{"compound": "B2 HfRu", "space_group": "Pm-3m", "method": "DFT (PBE)", "density of states within about 0.2 eV of the Fermi level [states/eV per atom]": 0.214, "mean Fermi velocity [10⁵ m/s]": 6.158, "Drude plasma energy (mean over directions) [eV]": 4.083, "resistivity times mean free path, ρλ (mean over directions) [10⁻¹⁶ Ω m²]": 23.53}
{"compound": "AlFeLa2O6", "space_group": "P4/mmm", "method": "DFT (PBEsol)", "density of states within about 0.2 eV of the Fermi level [states/eV per atom]": 0.252, "spin polarisation near the Fermi level [%]": -57.74, "largest spin moment on one atom [μB]": 2.066}
{"compound": "2H-SiC", "space_group": "P63mc", "system": "started as wurtzite", "method": "vdW-DF-cx", "remark": "doubtful: it includes the strain energy of another functional's geometry", "formation energy [eV/atom]": -0.2, "expt.": "SiC (phase not stated): formation enthalpy = -65 kJ/mol, or -0.337 eV/atom (298 K)"}
{"compound": "1T-SnSe2", "system": "-2.25% axial strain in the [1-100] direction", "method": "PBE+D3(BJ)", "energy relative to the unstrained cell [meV/atom]": 3.732, "uniaxial stress, positive in tension [GPa]": -2.077}
{"compound": "Fe2Mn", "space_group": "Cmmm", "method": "revPBE", "magnetic moment [μB/atom]": 1.8}
{"compound": "Ti2SrBaO6", "space_group": "P4/mmm", "method": "DFT (PBEsol)", "lattice constant a [Å]": 5.576, "lattice constant c [Å]": 3.937, "density [g/cm³]": 5.653, "mean distance to the nearest neighbour [Å]": 2.131}
{"compound": "CuSbSe2", "space_group": "R-3m", "method": "DFT (PBEsol)", "remark": "without LO-TO splitting", "highest zone-center phonon [cm-1]": 168, "expt.": "CuSbSe2 (Pnma): highest zone-centre phonon = 223.1 cm⁻¹ (film, far-infrared FTIR)"}
{"compound": "NiCoMn2Ge2", "space_group": "P-6m2", "system": "-1.5% (0001) biaxial strain, out-of-plane dimension fixed", "method": "PET-OMat-S (machine-learned potential)", "energy relative to the unstrained cell [meV/atom]": 7.265, "mean in-plane stress, positive in tension [GPa]": -6.493}
{"compound": "ZnO", "space_group": "P42/mnm", "method": "rev-vdW-DF2", "lattice constant a [Å]": 5.566, "lattice constant c [Å]": 3.277, "density [g/cm³]": 5.324, "mean distance to the nearest neighbour [Å]": 1.956, "shortest distance from Zn to another atom [Å]": 1.956, "expt.": "ZnO (zincite, P63mc): density = 5.68 g/cm³ (specific gravity)"}
{"compound": "ordered Cd0.5Hg0.5S", "space_group": "P3m1", "system": "-2% axial strain in the [11-20] direction", "method": "DFT (PBEsol)", "energy relative to the unstrained cell [meV/atom]": 1.600, "uniaxial stress, positive in tension [GPa]": -0.944}
{"compound": "FeMnB8", "space_group": "P2/m", "system": "-3% axial strain in the [001] direction", "method": "DFT (PBEsol)", "density of states within about 0.2 eV of the Fermi level [states/eV per atom]": 0.167, "spin polarisation near the Fermi level [%]": -12.39, "largest spin moment on one atom [μB]": 0.483}
{"compound": "α-cristobalite SiO2", "space_group": "P4_12_12", "method": "PBE0@PBE", "calculated band gap [eV]": 8.2, "expt.": "SiO2 (phase not stated): band gap = 9.1 eV (298 K)"}
{"compound": "Y3Sc2AlN6", "space_group": "Cm", "method": "MACE-MPA-0 (machine-learned potential)", "shear modulus (Hill average) [GPa]": 86.45, "Young's modulus (Hill average) [GPa]": 222.4, "Poisson's ratio (Hill average)": 0.286, "longitudinal speed of sound in a polycrystal [km/s]": 7.574, "transverse speed of sound in a polycrystal [km/s]": 4.143, "elastic Debye temperature [K]": 587.3}
{"compound": "FeAuOS", "space_group": "Cmme", "method": "HSE06 hybrid DFT", "magnetic moment [μB/atom]": 0.0}
{"compound": "ordered Sc0.5Al0.5N", "space_group": "R-3m", "method": "GW (G0W0@PBE)", "calculated smallest direct gap [eV]": 3.865}
{"compound": "PdNi3Si4", "space_group": "Pm", "system": "+3% biaxial strain in the (001) plane", "method": "DFT-LDA", "volume [Å³/atom]": 13}
{"compound": "Cu16Gd6Mg7", "space_group": "Fm-3m", "method": "PBE+U", "formation energy [eV/atom]": -0.1}
{"compound": "cubic GaMo4S8", "method": "DFT (PBEsol)", "calculated band gap [eV]": 0.0}
{"compound": "Heusler VNi2Sn", "space_group": "Fm-3m", "method": "DFT (PBE)", "remark": "doubtful", "density [g/cm³]": 8.626}
{"compound": "CrP2O7", "space_group": "P2_1", "method": "PBE+U", "largest spin moment on one atom [μB]": 2.210}
{"compound": "ordered Sn0.5Ge0.5O2", "space_group": "Cmmm", "method": "rev-vdW-DF2", "remark": "without LO-TO splitting", "highest zone-center phonon [cm-1]": 731}
{"compound": "TiScC2", "space_group": "R-3m", "system": "+2% axial strain in the [0001] direction", "method": "DFT (PBEsol)", "mean transverse strain [%]": -0.562}
{"compound": "Zn2Li", "space_group": "P6/mmm", "method": "revPBE", "elastic Debye temperature [K]": 326.9}
{"compound": "PbTe", "space_group": "P6_3/mmc", "method": "GW (G0W0@PBE)", "remark": "doubtful: the step to a band edge, which was taken from another method's bands, may not hold here", "calculated smallest direct gap [eV]": 0.496, "expt.": "PbTe (rocksalt, Fm-3m): smallest direct gap = 0.32 eV (300 K, direct)"}
{"compound": "Ti2CS2", "space_group": "I4/mmm", "method": "r2SCAN meta-GGA", "remark": "doubtful: it includes the strain energy of another functional's geometry", "formation energy [eV/atom]": -0.9}
{"compound": "In2CuLiSe4", "space_group": "I-4", "system": "biaxial ε∥ = -2.4%, (001) plane", "method": "HSE06 hybrid DFT", "calculated smallest direct gap [eV]": 1.342, "expt.": "unstrained In2CuLiSe4 (alloy, I-42d): band gap = 1.5 eV"}
{"compound": "ReO3-type WO3", "method": "DFT-LDA", "remark": "doubtful", "lattice constant a [Å]": 3.764, "expt.": "a = 3.772 Å (powder)"}
{"compound": "ZnAg", "space_group": "P-6m2", "method": "WC", "remark": "doubtful: it includes the strain energy of another functional's geometry", "energy relative to the CsCl type structure [meV/atom]": 10.99}
{"compound": "Ti2CrC2N", "space_group": "I4mm", "method": "DFT (PBEsol)", "volume [Å³/atom]": 9}
{"compound": "NbTaNa2O6", "space_group": "R3", "system": "-0.75% axial strain in the [0001] direction", "method": "SevenNet-l3i5 (machine-learned potential)", "energy relative to the unstrained cell [meV/atom]": 0.323, "uniaxial stress, positive in tension [GPa]": -1.111}
{"compound": "FeInNP", "space_group": "Pmm2", "system": "biaxial ε∥ = -3%, (001) plane", "method": "DFT (PBEsol)", "lattice constant a [Å]": 3.293, "lattice constant b [Å]": 3.463, "lattice constant c [Å]": 5.183, "density [g/cm³]": 6.057, "mean distance to the nearest neighbour [Å]": 1.981, "strain normal to the (001) plane [%]": 3.879}
{"compound": "Zn2CdTe3", "space_group": "I-4m2", "system": "+4.5% shear, axes [001] and [110]", "method": "DFT (PBE)", "lowest optical phonon at the zone centre (negative if imaginary) [cm⁻¹]": 39.89}